BrClH2O2Sr2 (P3m1) by OFR2 => cell volume per atom 18.8 Å^3/atom
3R-cuprous aluminate by PET-MAD-S 1.6 (machine-learned potential) => cell volume per atom 9.9 Å^3/atom; vs observed: volume = 10.04 Å³/atom (diffraction)
CaPd2AsP3 (Imm2), +2.4% biaxial strain in the (001) plane by r2SCAN meta-GGA (remark: without LO-TO splitting) => maximum zone-center phonon frequency (no LO-TO splitting) 478 cm-1
CuNb2OS5 (P1) by optPBE-vdW => formation energy per atom -0.96 eV per atom
NaLi3Sr2Se4 (Cm) by PET-MAD-S 1.6 (machine-learned potential) => cell volume per atom 24.4 Å^3/atom
CuNbNiRu (Pmmm) by HSE06 hybrid DFT => formation energy per atom -0.17 eV per atom
Cu2HfRh4Zr5 (I4mm), +1.5% biaxial strain in the (110) plane by HSE06 hybrid DFT => density of states N(E) averaged over approximately E_F ± 0.4 eV 0.622 states/eV per atom, E_strained − E_unstrained 2.097 meV per atom, ⟨σ_∥⟩ (tension positive) 1.712 GPa
Au2CsK2RbSb2 (Pm) by HSE06 hybrid DFT (remark: doubtful: it includes the strain energy of another functional's geometry) => alloy formation enthalpy from the Ama2 parent compounds RbKAuSb and CsKAuSb -0.143 meV per atom